## 2H-MoTe2 (space group P63/mmc)
r2SCAN+rVV10 results
density: 7.57 g cm⁻³
decomposition energy (negative if stable): -79 meV atom⁻¹
cohesive energy Ec: 3.98 eV atom⁻¹
measured: density 7.7 g/cm³, cohesive energy 4.05 eV per atom (heats of formation)

## WC-type vanadium nitride
DFT (PBE) results
net spin moment: 0.00 Bohr magnetons per atom

## Sr3Zn2O4I2 (space group I4/mmm)
r2SCAN+rVV10 results
density: 5.45 g cm⁻³
decomposition energy (negative if stable): 65 meV atom⁻¹
cohesive energy Ec: 4.35 eV atom⁻¹

## barium hafnium selenide Ba2HfSe4 (space group I4/mmm)
r2SCAN meta-GGA results
cell volume per atom: 31.3 Å³/atom

## potassium thallium bromide KTl3Br4 (space group Pm-3m)
r2SCAN+rVV10 results
density: 5.65 g cm⁻³
decomposition energy (negative if stable): 23 meV atom⁻¹
cohesive energy Ec: 2.93 eV atom⁻¹

## BaB2O3F2 (space group P31m)
r2SCAN meta-GGA results
cell volume per atom: 10.9 Å³/atom

## strontium chromium oxide Sr3CrO5 (space group Pmmm)
r2SCAN+U+rVV10 results
largest local moment: 1.64 Bohr magnetons
μ_0M_s: 0.00 T
magnitude of the spin polarization at the Fermi level: 0.0 %
energy of the lowest non-ferromagnetic order relative to the ferromagnetic state: -6 meV per magnetic atom

## Cs2MoO4 (cesium molybdate) (space group P-3m1)
DFT (PBE) results
cell volume per atom: 25.4 Å³/atom
measured: Cs2MoO4 (Pnma): volume 23.15 Å³/atom (diffraction)